Calculated properties

Y4AuAsSe2 (Imma) by PET-OMAD-S (machine-learned potential) -> formation energy per atom -1.5 eV per atom
CaIrRhO6 (P-31m) by HSE -> magnetization M 0.4 μ_B/atom
Cu2ZnGaTe4 (Ama2) by HSE -> theoretical band gap 0.0 eV
Hf4ZrS9Se (P3m1) by vdW-DF -> mh* (harmonic average over directions) 0.317 m₀
CsTlIn2Cl4 (P2/m), lattice fixed to that of RbTlIn2Cl4 by GGA-PBEsol -> mean nearest-neighbour (NN) spacing 3.130 angstrom, average of the 6 shortest interatomic distances from the Cs site 3.278 angstrom
ScV2 (P6/mmm), +2% biaxial strain in the (0001) plane by rSCAN -> near-Fermi-level density of states (DOS, window half-width ≈ 0.2 eV) 0.809 states/eV per atom, mean magnitude of the group velocity on the Fermi surface 3.204 10⁵ m/s, average in-plane stress (tensile positive) 5.020 GPa
CaTlInPbBr6 (R3) by HSE -> V/N 38 Å³ per atom
Ti (P6/mmm), +1% uniaxial strain along [0001], other dimensions held by PET-OMat-S (machine-learned potential) -> strain-induced change in total energy 1.477 meV per atom, uniaxial stress (+ tensile, − compressive) 2.716 GPa
C26H18N4Ni (Cmc2_1) by DFT-LDA (remark: doubtful) -> mh* (harmonic average over directions) 4.680 m₀
Hf12Te3S (P1), (001) biaxial strain, ε = +2.4% by r²SCAN -> near-Fermi-level density of states (DOS, window half-width ≈ 0.4 eV) 0.615 states/eV per atom, average in-plane stress (tensile positive) 5.034 GPa
C7H3F2Sb (P21/m) by PET-MAD-S 1.6+D3(BJ) (machine-learned potential) (remark: without LO-TO splitting) -> highest optical phonon frequency at Γ 3243 cm-1
LiBi4Nb3O14 (C2/c) by r²SCAN -> theoretical minimum direct energy gap 3.263 eV; vs experiment: band gap = 3.0 eV (UV-visible spectra)